DFT results

Calculations on Co8NiAg in P3m1 with OFR2 yield a net spin moment of 1.41 Bohr magnetons per atom.
Calculations on Fe5Pt4Pd in Pmmm with AM05 yield a net spin moment of 1.62 Bohr magnetons per atom.
Calculations on Ru2Co2Ni3 in Cmmm with BEEF-vdW yield a net spin moment of 0.75 Bohr magnetons per atom.
With DFT (r2SCAN), we obtain for MnPd in P4/mmm (under biaxial strain of +1% in the (001) plane) (remark: not the ground state) a net spin moment of 2.29 Bohr magnetons per atom.
With DFT (PBEsol), we obtain for Ti2Co in I4/mmm (+2.4% strain along [110], no Poisson relaxation) (remark: doubtful) a net spin moment of 0.09 Bohr magnetons per atom.
With optB86b-vdW+SOC, we obtain for FeCo2Ga in Fm-3m (at 6 GPa) a net spin moment of 1.24 Bohr magnetons per atom. When FeCo2Ga (Fm-3m) at ambient pressure is measured, the saturation moment per atom is 1.29 μB (at 4.2 or 5 K).
With DFT (r2SCAN), we obtain for Sr3RuFe2O9 in P-3m1 (under biaxial strain of -0.5% in the (11-20) plane) a net spin moment of 0.75 Bohr magnetons per atom.
Calculations on IrCoAl2 in P4/mmm (under biaxial strain of +1% in the (001) plane) with WC yield a net spin moment of 0.06 Bohr magnetons per atom.
With hybrid DFT (HSE06), we obtain for VHf2SeS5 in Cm a net spin moment of 0.11 Bohr magnetons per atom.
Calculations on BiVF6 in R-3 with AM05 yield a net spin moment of 0.25 Bohr magnetons per atom.
With DFT (PBEsol), we obtain for Mo2Mn in I4/mmm (remark: not the ground state) a net spin moment of 0.32 Bohr magnetons per atom.
Calculations on stannite copper manganese tin sulfide with DFT (r2SCAN) yield a net spin moment of 0.62 Bohr magnetons per atom. Experiment gives Cu2MnSnS4 (I-42m) a saturation moment per atom of 0.5875 μB (in a saturating field, 1.4 K, vibrating-sample magnetometry).
With TASK, we obtain for Ca2VO4 in I4/mmm a net spin moment of 0.14 Bohr magnetons per atom.
Calculations on V2WMn2 in R-3m (at the lattice parameters of V2WMo2) with r2SCAN+rVV10 (remark: doubtful) yield a net spin moment of 0.83 Bohr magnetons per atom.
Calculations on BaCrS2 in P4/nmm (under biaxial strain of -1.5% in the (001) plane) with r2SCAN+SOC yield a net spin moment of 1.00 Bohr magnetons per atom.
With DFT (r2SCAN), we obtain for Mn3P in I-4 (-0.8% axial strain in the [001] direction) a net spin moment of 2.34 Bohr magnetons per atom.